First-principles data

MACE-MPA-0 (machine-learned potential) predicts that TaNb3Ir5 (space group Imm2) has a K0 of 270 GPa.

GGA-PBEsol gives the (001) facet of ZrTa2C3 (space group I4/mmm, tetragonal) (6.8 Å slab) (remark: doubtful) an electronic DOS in a window of about ±0.2 eV centered on the Fermi energy of 0.264 states/eV per atom.

HSE gives a (110)-oriented film of ordered Rb0.2K0.8F (≈11-Å-thick layer, film plane {321} in the underlying cubic frame, outermost K exchanged for Cs) a calculated lowest direct bandgap of 5.858 eV.

SevenNet-0 (machine-learned potential) predicts that CoRh2SeS3 (space group R-3m, rhombohedral) (remark: doubtful: the cell and its end members may not have kept one structure) has an alloy formation enthalpy from the Fd-3m parent compounds CoRh2S4 and CoRh2Se4 of 7.492 meV/atom.

r²SCAN gives Pd substituting for Cu in CuMoO4-III (space group P-1) (1 in 4) (remark: not the ground state) a max. atomic spin moment ms of 0.681 μB.

In experiments on Mg0.4Cd0.6Te (alloy, F-43m), the band gap is 2.35 eV (film, 5 K). HSE gives the (100) facet of ordered Mg0.4Cd0.6Te (space group Imm2, orthorhombic) (4.6 Å slab) a calculated Eg of 3.1 eV.

HSE predicts that BeCdZn2S4 (space group Cm) has a calculated largest eigenvalue gap in the neighborhood of the Fermi level of 3.131 eV and a calculated E_gap (HOMO-LUMO) of 3.131 eV.

HSE predicts that the (100) facet of Ca2RhF8 (space group C2/m, monoclinic) (9.0 Å slab) has a calculated Eg of 2.2 eV.

r²SCAN predicts that Ni substituting for Ti (NiTi) (12-fold site) in Ti5Se4 (space group I4/m, tetragonal) (site fraction 1/15) has an a of 9.651 angstrom, a c lattice constant of 3.479 angstrom, a mean dopant-site bond length (CN = 12) of 2.759 angstrom and a relative change in mean atomic volume of -1.258 %.

GGA-PBEsol gives MgIrNiGa (space group F-43m, cubic) a ΔEf of -0.4 eV per atom.

AM05 predicts that Si substituting for Ga in InGaS2 (space group I4/mcm) (1 in 8) (remark: doubtful: it includes the strain energy of another functional's geometry) has an energy of substitution of 0.2 eV.

In experiments on bulk Mg3N2 (Ia-3), the band gap is 2.8 eV. vdW-DF-cx gives the (10-10) facet of trimagnesium dinitride (Mg3N2) (space group P6_3/mmc, hexagonal) (12.0 Å slab) a calculated Eg of 0.3 eV.

optB86b-vdW predicts that Bi substituting for Ge (site 1 of 2) in Ag4CdGe2S7 (space group Cc) (1 in 4) (remark: doubtful: it includes the strain energy of another functional's geometry) has an energy of substitution of 1.1 eV.

PET-OMat-S (machine-learned potential) gives HfAuIn (space group I4/mmm, tetragonal) a VRH shear modulus G of 22.21 GPa, a Young's modulus E in the Hill approximation of 60.82 GPa, a C11 of 106.5 GPa, a C12 of 46.77 GPa, a C13 of 69.26 GPa and a C33 of 127.9 GPa.

MACE-MPA-0 (machine-learned potential) gives the (100) facet of SrAuIn (space group Pnma, orthorhombic) (3.8 Å slab) a specific surface energy of 0.6 J/m^2.

HISS predicts that the (010) facet of Ga3AlSeTe5 (space group Cm, monoclinic) (6.2 Å slab) has a calculated Eg of 2.2 eV.